Calculated properties

We ran r2SCAN on ZnHgSSe (Cc) and found that its mean distance from Hg to its 4 nearest neighbours is 2.619 Å and its mean distance from Zn to its 4 nearest neighbours is 2.397 Å.

We ran HSE06 on zinc-blende magnesium selenide (F-43m, No. 216) (-1.5% isotropic strain within the (110) plane) and found that its computed band gap is 3.63 eV. In the lab, unstrained MgSe (zinc blende, F-43m) shows a band gap of 4.05 eV (300 K).

We ran PET-OMAD-S (machine-learned potential) on BeZn3S2Se2 (R3m, No. 160) and found that its volume is 19.4 Å³/atom.

We ran EAM (force field) on Ta6AgPd3 (Amm2, No. 38) and found that its lowest optical phonon at the zone centre (negative if imaginary) is 55.17 cm⁻¹.

When Pb2Cd2SSe3 (Pm, No. 6) is calculated with LDA, the computed smallest direct gap is 0.348 eV.

When chalcopyrite silver gallium telluride (-1.5% [110] uniaxial strain) is calculated with PBEsol, the energy relative to the unstrained cell is 1.101 meV/atom and the uniaxial stress, positive in tension is -0.788 GPa.

When Zr3Mo (Cmmm, No. 65) is calculated with PBEsol, the volume is 19.9 Å³/atom.

We ran HSE06 on AuPd4 (I4/mmm) and found that its lowest optical phonon at the zone centre (negative if imaginary) is 89.32 cm⁻¹.

We ran PBEsol on Na3InP2 (Ibam) (-2% biaxial strain in the (001) plane) (remark: without LO-TO splitting) and found that its highest zone-center phonon is 291 cm-1.

We ran EAM (force field) on TiCo2Al2 (I4/mmm, No. 139) (under 4 GPa pressure) and found that its lowest optical phonon at the zone centre (negative if imaginary) is 116.5 cm⁻¹.

We ran PET-OMat-S (machine-learned potential) on MoCu2 (I4/mmm, No. 139) and found that its lowest optical phonon at the zone centre (negative if imaginary) is 142.8 cm⁻¹.

When MoN2 (P-6m2) (-3% biaxial strain in the (0001) plane, other dimensions held) is calculated with r2SCAN (remark: without LO-TO splitting), the highest zone-center phonon is 1171 cm-1.

When InAl3N3As (P3m1, No. 156) is calculated with HSE06, the formation energy is -0.57 eV/atom.

When MgZnCd5Te7 (Cm, No. 8) (under 2 GPa pressure) is calculated with PBEsol+D3(BJ), the computed band gap is 1.07 eV.

When LuAl2Ga2N5 (R3m) is calculated with PBEsol, the volume is 11.9 Å³/atom.

We ran HSE06 on NaMgBN2 (I-4m2, No. 119) (-1.5% [001] uniaxial strain) and found that its computed smallest direct gap is 4.084 eV.

When Ag2HgSiSe4 (Pmn21) is calculated with TASK, the hole mass (harmonic mean over directions) is 0.758 m_e.

We ran r2SCAN on CV2 (P-3m1, No. 164) (+5.4% shear, axes [0001] and [1-100]) and found that its computed band gap is 0.00 eV. Measurements on unstrained VC0.5 (alloy, orthorhombic, Pbcn) find a band gap of 0 eV (a metal, no gap).

We ran PBEsol on CsSrTlCl6 (P312, No. 149) and found that its computed smallest direct gap is 2.687 eV.

We ran PET-OMat-S (machine-learned potential) on MnCoAl (P4/nmm, No. 129) and found that its shear modulus (Hill average) is 101.0 GPa, its Young's modulus (Hill average) is 254.2 GPa, its elastic constant C11 is 284.1 GPa, its elastic constant C12 is 113.6 GPa, its elastic constant C13 is 146.1 GPa and its elastic constant C33 is 207.2 GPa.

When KGaGeSe4 (I-4) is calculated with HISS, the volume is 29.7 Å³/atom.

When Rb4CdP2 (R-3m) is calculated with SevenNet-0 (machine-learned potential), the shear modulus (Hill average) is 6.24 GPa, the Young's modulus (Hill average) is 16.17 GPa, the elastic constant C11 is 20.71 GPa, the elastic constant C12 is 8.31 GPa, the elastic constant C13 is 8.93 GPa and the elastic constant C33 is 26.01 GPa.

When LiHS (lithium hydrosulfide) (Ama2, No. 40) is calculated with LDA, the lowest optical phonon at the zone centre (negative if imaginary) is 67.77 cm⁻¹, the mean electronic relative permittivity is 3.458 and the long-wavelength refractive index (mean over directions) is 1.860.

When Cu2TeI6 (R-3) is calculated with PET-OMat-S+D3(BJ) (machine-learned potential), the shear modulus (Hill average) is 8.69 GPa, the Young's modulus (Hill average) is 22.53 GPa, the elastic constant C11 is 43.01 GPa, the elastic constant C12 is 18.05 GPa, the elastic constant C13 is 8.43 GPa and the elastic constant C33 is 22.82 GPa.

We ran HSE06 on Ni6BSn2 (Fm-3m, No. 225) and found that its density of states within about 0.2 eV of the Fermi level is 0.386 states/eV per atom.

We ran r2SCAN on Zr2Si (dizirconium silicide) (P-62m, No. 189) and found that its density of states within about 0.2 eV of the Fermi level is 0.641 states/eV per atom.

When CaSiSeO6 (P312, No. 149) (keeping the CaGeSeO6 lattice) is calculated with SevenNet-0 (machine-learned potential), the lowest optical phonon at the zone centre (negative if imaginary) is 159.7 cm⁻¹.

We ran AM05 on In2AlN3 (P3m1) (-1.5% uniaxial strain along [0001]) and found that its volume is 13.7 Å³/atom.

When Hg5Se2Te3 (R3m) (+1.5% uniaxial strain along [1-100]) is calculated with PBEsol (remark: without LO-TO splitting), the highest zone-center phonon is 164 cm-1.

When Sc2HfCu (P4/mmm, No. 123) is calculated with MACE-MPA-0 (machine-learned potential), the formation energy is -0.12 eV/atom.

We ran HSE06 on Y2IrSi2 (P4/mbm, No. 127) and found that its computed band gap is 0.00 eV.

We ran AM05+U on epsilon-titanium monoxide (-0.8% isotropic strain within the (10-10) plane) and found that its volume is 10.5 Å³/atom. As measured, unstrained TiO (Fm-3m) has a volume of 9.89 Å³/atom (diffraction).